Formula, Symmetry, System, Method, Result, experimental value
AgGaS2, R-3m, -, "r2SCAN, harmonic", "lowest optical phonon at Γ (negative if imaginary) by r2SCAN 56 cm⁻¹; highest phonon at Γ without the LO shift by r2SCAN 309 cm⁻¹; lowest phonon among the waves that double the cell (negative if imaginary) by r2SCAN 31 cm⁻¹; most imaginary phonon (negative, or 0 if there is none) by r2SCAN 0 cm⁻¹; top of the phonon spectrum by r2SCAN 323 cm⁻¹; mean phonon frequency by r2SCAN 160 cm⁻¹", AgGaS2 (I-42d): highest zone-centre phonon = 368.3 cm⁻¹ (E(TO) mode)
NaRa₄B₃N₆, Im3̄m, -, "r2SCAN, harmonic", "lowest optical phonon at Γ (negative if imaginary) by r2SCAN 35 cm⁻¹; highest phonon at Γ without the LO shift by r2SCAN 1635 cm⁻¹; lowest phonon among the waves that double the cell (negative if imaginary) by r2SCAN 6 cm⁻¹; most imaginary phonon (negative, or 0 if there is none) by r2SCAN 0 cm⁻¹; top of the phonon spectrum by r2SCAN 1683 cm⁻¹; mean phonon frequency by r2SCAN 380 cm⁻¹", -
MoBe3, Pm-3m, -, "r2SCAN, harmonic", "lowest optical phonon at Γ (negative if imaginary) by r2SCAN 398 cm⁻¹; highest phonon at Γ without the LO shift by r2SCAN 568 cm⁻¹; lowest phonon among the waves that double the cell (negative if imaginary) by r2SCAN 200 cm⁻¹; most imaginary phonon (negative, or 0 if there is none) by r2SCAN 0 cm⁻¹; top of the phonon spectrum by r2SCAN 638 cm⁻¹; mean phonon frequency by r2SCAN 431 cm⁻¹", -
Ga₃Al₁₀O₁₇, C2/m, element: Ga, "r2SCAN, harmonic", "lowest optical phonon at Γ (negative if imaginary) by r2SCAN 56 cm⁻¹; highest phonon at Γ without the LO shift by r2SCAN 982 cm⁻¹; lowest phonon among the waves that double the cell (negative if imaginary) by r2SCAN -35 cm⁻¹; most imaginary phonon (negative, or 0 if there is none) by r2SCAN -35 cm⁻¹; top of the phonon spectrum by r2SCAN 996 cm⁻¹", -
LaMoN3, Pna21, -, "r2SCAN, harmonic", "lowest optical phonon at Γ (negative if imaginary) by r2SCAN 81 cm⁻¹; highest phonon at Γ without the LO shift by r2SCAN 937 cm⁻¹; lowest phonon among the waves that double the cell (negative if imaginary) by r2SCAN 68 cm⁻¹; most imaginary phonon (negative, or 0 if there is none) by r2SCAN 0 cm⁻¹; top of the phonon spectrum by r2SCAN 937 cm⁻¹; mean phonon frequency by r2SCAN 357 cm⁻¹", -
Ba₂AuSb, Fm3̄m, -, "r2SCAN+rVV10, harmonic", "lowest optical phonon at Γ (negative if imaginary) by r2SCAN 43 cm⁻¹; highest phonon at Γ without the LO shift by r2SCAN 103 cm⁻¹; lowest phonon among the waves that double the cell (negative if imaginary) by r2SCAN 33 cm⁻¹; most imaginary phonon (negative, or 0 if there is none) by r2SCAN 0 cm⁻¹; top of the phonon spectrum by r2SCAN 130 cm⁻¹; mean phonon frequency by r2SCAN 69 cm⁻¹", -
Li₄Ga₃AlGe₄, P4̄m2, -, "r2SCAN, harmonic", "lowest optical phonon at Γ (negative if imaginary) by r2SCAN 75 cm⁻¹; highest phonon at Γ without the LO shift by r2SCAN 383 cm⁻¹; lowest phonon among the waves that double the cell (negative if imaginary) by r2SCAN 45 cm⁻¹; most imaginary phonon (negative, or 0 if there is none) by r2SCAN 0 cm⁻¹; top of the phonon spectrum by r2SCAN 386 cm⁻¹; mean phonon frequency by r2SCAN 222 cm⁻¹", -
AgSbTeS, Pnma, -, "r2SCAN+rVV10, harmonic", "lowest optical phonon at Γ (negative if imaginary) by r2SCAN 5 cm⁻¹; highest phonon at Γ without the LO shift by r2SCAN 322 cm⁻¹; lowest phonon among the waves that double the cell (negative if imaginary) by r2SCAN 5 cm⁻¹; most imaginary phonon (negative, or 0 if there is none) by r2SCAN 0 cm⁻¹; top of the phonon spectrum by r2SCAN 337 cm⁻¹; mean phonon frequency by r2SCAN 124 cm⁻¹", -